PBE predicts that hexagonal Tb₃NiAlS₇ (space group P6₃, No. 173) has a formation energy of -1.86 eV per atom.
r²SCAN gives wurtzite cadmium(II) telluride (space group P6₃mc, No. 186) (remark: without LO-TO splitting) a highest zone-center phonon of 143 cm⁻¹. When CdTe (F-43m) is measured, the highest zone-centre phonon is 141 cm⁻¹ (Raman scattering).
PBEsol gives a sheet of Bi4SSe5 an electron effective mass of 0.11 electron masses.
WC predicts that rhombohedral MgZnO₂ (space group R3m, No. 160) (+0.5% biaxial strain in the (0001) plane) has a lowest optical phonon at the zone centre (negative if imaginary) of 113.3 cm⁻¹.
PET-OMat-S+D3(BJ) (machine-learned potential) predicts that hexagonal InGaSeTe (space group P6̄m2, No. 187) has a formation energy of -0.40 eV per atom.
RPBE gives orthorhombic KCuZrS₃ (space group Cmcm, No. 63) (+2% biaxial strain in the (100) plane, other dimensions held) a theoretical band gap of 0.60 eV. In the lab, unstrained KCuZrS3 (Cmcm) shows a band gap of 1.4 eV (powder, diffuse reflectance).
LDA predicts that FeAl (space group Pm-3m) (+1.6% biaxial strain in the (001) plane) has a magnetic moment of 0.36 μB per atom.
PBE+U gives EuAu4As4P2 (space group C2/c) a volume of 21.9 Å³ per atom.
PET-OMat-S (machine-learned potential) predicts that rhombohedral PbSnSeTe (space group R3m, No. 160) (-1.2% biaxial strain in the (0001) plane) has an energy relative to the unstrained cell of 1.609 meV/atom and a mean in-plane stress, positive in tension of -0.634 GPa.
PBEsol gives tetragonal barium yttrium tantalate (Ba₂YTaO₆) (space group P4/mmm, No. 123) (+1% uniaxial strain along [110]) a volume of 15.1 Å³ per atom.
PBE predicts that rhombohedral sodium bismuth disulfide (NaBiS₂) (space group R3̄m, No. 166) (+1% uniaxial strain along [11-20]) has an energy relative to the unstrained cell of 0.538 meV/atom and a uniaxial stress, positive in tension of 0.702 GPa.
PBE gives tetragonal Ge₅SiN₈ (space group I4̄, No. 82) a theoretical smallest direct gap of 1.934 eV.
LAK gives monoclinic Cs₃KAg₂Sb₂ (space group Pm, No. 6) (+1.5% biaxial strain in the (001) plane) a theoretical smallest direct gap of 1.386 eV.
PBEsol predicts that tetragonal K₂NaBiF₆ (space group P4/mmm, No. 123) (at 1.5 GPa) has a lattice constant a of 4.456 Å, a lattice constant c of 9.042 Å, a density of 3.924 g/cm³, a mean distance to the nearest neighbour of 2.315 Å, a shortest distance from Na to its first shell of neighbours of 2.228 Å and a longest distance from Na to its first shell of neighbours of 2.323 Å.
PBE gives Pb2ZrHfO6 (space group R3m) (+1.6% uniaxial strain along [0001]) a theoretical band gap of 3.11 eV.
LDA gives orthorhombic Ga₃AlP₃Sb (space group Amm2, No. 38) a volume of 21.7 Å³ per atom.
CHGNet 0.3.0 (machine-learned potential) predicts that orthorhombic SnSi₃O₈ (space group Pmmm, No. 47) (-1% biaxial strain in the (001) plane) has a volume of 9.0 Å³ per atom.
PBE gives trigonal Ti₂HfCN₂ (space group P3̄m1, No. 164) (on the lattice of Ti2VCN2) a density of states within about 0.2 eV of the Fermi level of 0.306 states/eV per atom, a Drude plasma energy (mean over directions) of 6.658 eV, a Drude plasma energy (in the basal plane) of 6.951 eV, a Drude plasma energy (along c) of 6.028 eV, a resistivity times mean free path, ρλ (mean over directions) of 8.519 10⁻¹⁶ Ω m² and a resistivity times mean free path, ρλ (in the basal plane) of 7.870 10⁻¹⁶ Ω m².
PBEsol predicts that In2GeSiO7 (space group Cm) (+1.5% uniaxial strain along [100]) (remark: doubtful) has a hole mass (harmonic mean over directions) of 1.541 m_e.
PW91 predicts that AuGeN (space group P63mc) has a theoretical band gap of 0.00 eV.
LDA gives PrN (space group Fm-3m) a density of states at the Fermi level of 3.958 states/eV per atom, a mean Fermi velocity of 0.414 10⁵ m/s, a spin polarisation near the Fermi level of 99.52 % and a largest spin moment on one atom of 2.271 μB.
PBE predicts that rhombohedral MgTl₂N₂ (space group R3̄m, No. 166) has a density of 9.456 g/cm³, a mean distance to the nearest neighbour of 2.346 Å, a lattice constant a of 3.432 Å, a lattice constant c of 23.81 Å and a mean distance from the Tl site to its 3 nearest neighbours of 2.357 Å.
WC predicts that a sheet of NbSeTe (remark: doubtful) has a work function of 5.28 eV.
SevenNet-0 (machine-learned potential) predicts that RuCo2Ni2Si10 (space group R-3m) has a volume of 13.5 Å³ per atom.
PBE predicts that Sr3PbTi2O9 (space group P4/mmm) has an electron effective mass of 0.31 electron masses.
SevenNet-0 (machine-learned potential) gives tetragonal Ca₂CoReO₆ (space group I4/m, No. 87) a volume of 12.0 Å³ per atom.
PET-OMAD-S (machine-learned potential) gives tetragonal Hf₅Zr₂C₇ (space group I4/mmm, No. 139) a formation energy of -0.99 eV per atom.
PBE predicts that orthorhombic TaNbN₂ (space group Pmm2, No. 25) (Pmm2 order with 50% unlike pairs) has a volume of 10.9 Å³ per atom.
LDA gives tetragonal SrSe₂ (space group I4/mmm, No. 139) a theoretical smallest direct gap of 0.317 eV.
PET-OMat-S (machine-learned potential) gives rhombohedral BaCeO₂F₂ (space group R3m, No. 160) (-0.5% biaxial strain in the (10-10) plane) an energy relative to the unstrained cell of 0.225 meV/atom and a mean in-plane stress, positive in tension of -0.430 GPa.
LDA gives ZrSn3Se8 (space group P-3m1) (+0.75% biaxial strain in the (0001) plane) a volume of 24.7 Å³ per atom.
PBEsol gives a sheet of WSSe (remark: doubtful) a work function of 4.87 eV.